Formula, Symmetry, System, Method, Remark, Result, expt.
orthorhombic IrCu2Al3 intermetallic, #42, -, DFT-PBEsol, -, density of states within about 0.2 eV of the Fermi level 0.383 states/eV per atom, -
PbRuN2, R3m, -, r2SCAN+rVV10, -, density of states within about 0.2 eV of the Fermi level 0.540 states/eV per atom; mean Fermi velocity 2.467 10⁵ m/s, -
Cu3Fe, Fm-3m, -, DFT (r2SCAN), -, density of states within about 0.2 eV of the Fermi level 0.521 states/eV per atom; mean Fermi velocity 5.144 10⁵ m/s; spin polarisation near the Fermi level -45.71 %; largest spin moment on one atom 3.086 μB, -
hexagonal VMoS4 (vanadium molybdenum sulfide), #187, on the lattice of TaMoS4, DFT (LDA), -, density of states within about 0.2 eV of the Fermi level 0.460 states/eV per atom; spin polarisation near the Fermi level -27.68 %; largest spin moment on one atom 0.486 μB, -
rock-salt TiC, Fm-3m, -0.75% biaxial strain in the (001) plane, PW91, -, density of states within about 0.2 eV of the Fermi level 0.146 states/eV per atom, -
NaLiAl2Se4, P4/mmm, -, MS2, -, density of states within about 0.2 eV of the Fermi level 0.276 states/eV per atom, -
alpha-W2C, #164, -, optB88-vdW, -, density of states within about 0.2 eV of the Fermi level 0.490 states/eV per atom; mean Fermi velocity 6.627 10⁵ m/s, -
hexagonal HfCrN2 (hafnium chromium nitride), #187, -, DFT-PBEsol, doubtful, density of states within about 0.2 eV of the Fermi level 0.441 states/eV per atom, -
D022 TaPd3, #139, -, DFT-PBEsol, -, "density of states within about 0.2 eV of the Fermi level 0.357 states/eV per atom; mean Fermi velocity 5.324 10⁵ m/s; Drude plasma energy (mean over directions) 4.487 eV; Drude plasma energy (in the basal plane) 4.674 eV; Drude plasma energy (along c) 4.086 eV; resistivity times mean free path, ρλ (mean over directions) 14.76 10⁻¹⁶ Ω m²", -
hcp Cu, -, +1% biaxial strain in the (0001) plane, DFT-PBEsol, -, "density of states within about 0.2 eV of the Fermi level 0.323 states/eV per atom; mean Fermi velocity 9.975 10⁵ m/s; energy relative to the unstrained cell 2.215 meV/atom; mean in-plane stress, positive in tension 3.007 GPa", -
trigonal Ni2PCl, #156, -, DFT-PBEsol, -, density of states within about 0.2 eV of the Fermi level 0.923 states/eV per atom; spin polarisation near the Fermi level -44.21 %; largest spin moment on one atom 0.403 μB, -
hexagonal Ti6BSi2, #189, +3% biaxial strain in the (0001) plane, DFT (r2SCAN), -, density of states within about 0.2 eV of the Fermi level 0.564 states/eV per atom, -
Zn2BiBr, R3m, -, PBE+D3(BJ), -, density of states within about 0.2 eV of the Fermi level 0.162 states/eV per atom; mean Fermi velocity 3.943 10⁵ m/s, -
L10 FeNi, #123, -, AM05, -, density of states within about 0.2 eV of the Fermi level 0.647 states/eV per atom; mean Fermi velocity 4.546 10⁵ m/s; spin polarisation near the Fermi level -28.71 %; largest spin moment on one atom 2.543 μB, "FeNi (alloy, Fm-3m): ordered moment 2.6 μB (for Fe, neutron diffuse scattering)"
tetragonal La6ZnSnC2 (lanthanum zinc tin carbide), #123, -, DFT (r2SCAN), -, density of states within about 0.2 eV of the Fermi level 0.828 states/eV per atom, -
tetragonal HfTaC2 (hafnium tantalum carbide), #123, -, DFT-PBE, -, density of states within about 0.2 eV of the Fermi level 0.271 states/eV per atom; mean Fermi velocity 7.981 10⁵ m/s, -
tetragonal VWO5 (vanadium tungsten oxide), #107, on the lattice of HfWO5, DFT-PBE, -, density of states within about 0.2 eV of the Fermi level 0.348 states/eV per atom; spin polarisation near the Fermi level 91.81 %; largest spin moment on one atom 1.058 μB, -
LaPt3Ga2, P6/mmm, +1% biaxial strain in the (0001) plane, WC, -, "density of states within about 0.2 eV of the Fermi level 0.358 states/eV per atom; energy relative to the unstrained cell 2.968 meV/atom; mean in-plane stress, positive in tension 2.676 GPa", -
hexagonal TiMo3N4 (titanium molybdenum nitride), #187, +3% biaxial strain in the (11-20) plane, DFT-PBE, -, "density of states within about 0.2 eV of the Fermi level 0.463 states/eV per atom; energy relative to the unstrained cell 37.03 meV/atom; mean in-plane stress, positive in tension 19.11 GPa", -
tetragonal Fe5Co4Ni intermetallic, #123, -, DFT (LDA), -, density of states within about 0.2 eV of the Fermi level 1.053 states/eV per atom; spin polarisation near the Fermi level -72.29 %; largest spin moment on one atom 2.585 μB, -
hexagonal MgTaInC (magnesium tantalum indium carbide), #187, -, LAK, -, density of states within about 0.2 eV of the Fermi level 0.466 states/eV per atom, -
Ti2Ga, P63/mmc, -, DFT-PBEsol, -, density of states within about 0.2 eV of the Fermi level 1.152 states/eV per atom, -
monoclinic WP2, -, "+2% biaxial strain in the (100) plane, other dimensions held", DFT-PBEsol, -, "density of states within about 0.2 eV of the Fermi level 0.285 states/eV per atom; energy relative to the unstrained cell 16.36 meV/atom; mean in-plane stress, positive in tension 8.734 GPa", -
TiNbC, P3m1, -, DFT (LDA), -, density of states within about 0.2 eV of the Fermi level 1.012 states/eV per atom; mean Fermi velocity 2.526 10⁵ m/s, -